DFT results

r²SCAN gives the Ni-Sn compound NiSn4 [P3121, no. 152] a cell volume per atom of 22.9 A^3/atom.
rev-vdW-DF2 gives SnH3Cl [Cmc21, no. 36] (at a pressure of 1 GPa) a cell volume per atom of 16.4 A^3/atom.
r²SCAN predicts that Ni3AgSn2Sb (nickel silver tin antimonide) [Cm, no. 8] (at a pressure of 8 GPa) has a cell volume per atom of 16.2 A^3/atom.
GGA-PBEsol gives HgAl4Sb4Te [R3m] a cell volume per atom of 30.2 A^3/atom.
GGA-PBEsol predicts that CuInSiTe4 [I-4, no. 82] has a cell volume per atom of 30.4 A^3/atom.
PBEsol+U predicts that Mg6Si2NF [Fm-3m, no. 225] has a cell volume per atom of 15.5 A^3/atom.
PET-OMat-S (machine-learned potential) gives the La-Zn-Al-In compound La4Zn4Al3In [Pm, no. 6] a cell volume per atom of 23.9 A^3/atom.
HSE06 gives trüstedtite (Ni3Se4) a cell volume per atom of 17.2 A^3/atom. Experimentally, Ni3Se4 (C2/m) has a volume of 16.79 Å³/atom (diffraction).
HSE06 predicts that the Mn-Fe compound Mn5Fe [Cm, no. 8] has a cell volume per atom of 10.1 A^3/atom.
GGA-PBEsol predicts that the Mn-Nb compound Mn2Nb5 [I4/mmm, no. 139] has a cell volume per atom of 15.5 A^3/atom.
MACE-MPA-0 (machine-learned potential) gives the Pd-Au-In-Bi compound Pd10Au2In3Bi [Pmmm, no. 47] a cell volume per atom of 17.2 A^3/atom.
r2SCAN+D3(BJ) predicts that C6H6In2F2O4 [P-1, no. 2] (at a pressure of 1 GPa) has a cell volume per atom of 10.2 A^3/atom.
GGA-PBEsol predicts that BaPtBiO6 (barium platinum bismuth oxide) [P-31c, no. 163] has a cell volume per atom of 16.3 A^3/atom.
LDA predicts that AuP3O8 [C2/m, no. 12] has a cell volume per atom of 11.7 A^3/atom.
SevenNet-l3i5 (machine-learned potential) predicts that CsInSnF6 (cesium indium tin fluoride) [P312, no. 149] has a cell volume per atom of 24.0 A^3/atom.
r²SCAN predicts that Hf2IrSi2 (hafnium iridium silicide) [C2/m, no. 12] has a cell volume per atom of 16.4 A^3/atom.